Simulation summary

Formula & Symmetry & Theory & Volume [Å³ per atom] & observed \\
\hline
NO$_{2}$ScZr & Ibca & r2SCAN+rVV10 & 12.5 & - \\
iron sulfide (Fe$_{2}$S$_{3}$) & Cc & r2SCAN & 21.3 & - \\
calcium palladium telluride (Ca$_{2}$Pd$_{2}$Te) & R-3m & r2SCAN & 25.6 & - \\
Mg2MnSc2V3O2(PO4)4(OH)F & P1 & r2SCAN+U & 12.7 & - \\
chromium tin telluride (Cr$_{2}$SnTe$_{5}$) & P3 & r2SCAN+rVV10 & 27.6 & - \\
yttrium cadmium sulfide (Y$_{2}$CdS$_{4}$) & I-4m2 & r2SCAN+rVV10 & 22.8 & - \\
ruthenium niobium oxide (RuNbO$_{5}$) & P-1 & HSE06+D3 & 11.0 & - \\
strontium indium ruthenium oxide (SrInRuO$_{5}$) & P2$_{1}$2$_{1}$2$_{1}$ & r2SCAN+rVV10 & 12.6 & - \\
MgPNS2 & P21/c & r2SCAN+rVV10 & 18.0 & - \\
AlO(OH) & Pmn21 & HSE06 & 7.0 & volume = 7.05 Å³/atom (diffraction) \\
BGeO$_{5}$P & P-1 & r2SCAN+rVV10 & 12.9 & - \\
Al$_{3}$MnPS$_{4}$ & P3m1 & r2SCAN+rVV10 & 19.8 & - \\
WRu27Si26 & Pm-3m & r2SCAN & 12.5 & - \\
lanthanum yttrium gallium oxide (LaY$_{2}$GaO$_{6}$) & P2$_{1}$ & r2SCAN & 14.4 & - \\
strontium silicide (SrSi$_{8}$) & P-3m1 & r2SCAN & 21.4 & - \\
ilmenite-type ZnGeO3 & R-3 & r2SCAN & 9.9 & - \\
Cr-Pt-Ga compound Cr$_{3}$Pt$_{4}$Ga & P4/mmm & r2SCAN & 14.5 & - \\
Bi2Mn2O3Se2 & I4/mmm & r2SCAN & 17.1 & - \\
B$_{2}$NTi$_{4}$ & Pmn2$_{1}$ & r2SCAN & 11.3 & - \\
magnesium molybdenum oxide (MgMo$_{2}$O$_{7}$) & Pa-3 & r2SCAN & 17.8 & MgMo2O7 (P21/c): volume = 15.68 Å³/atom (diffraction) \\
SbAs & C2/m & r2SCAN+rVV10 & 27.4 & SbAs (R-3m): volume = 25.35 Å³/atom (diffraction) \\
Cr2IrSe5 & Pm & r2SCAN+rVV10 & 19.6 & - \\
Ga2Al4O7 & P-3 & r2SCAN & 10.8 & - \\
titanium tungsten oxide (TiW$_{2}$O$_{7}$) & Imm2 & r2SCAN+U+rVV10 & 12.8 & - \\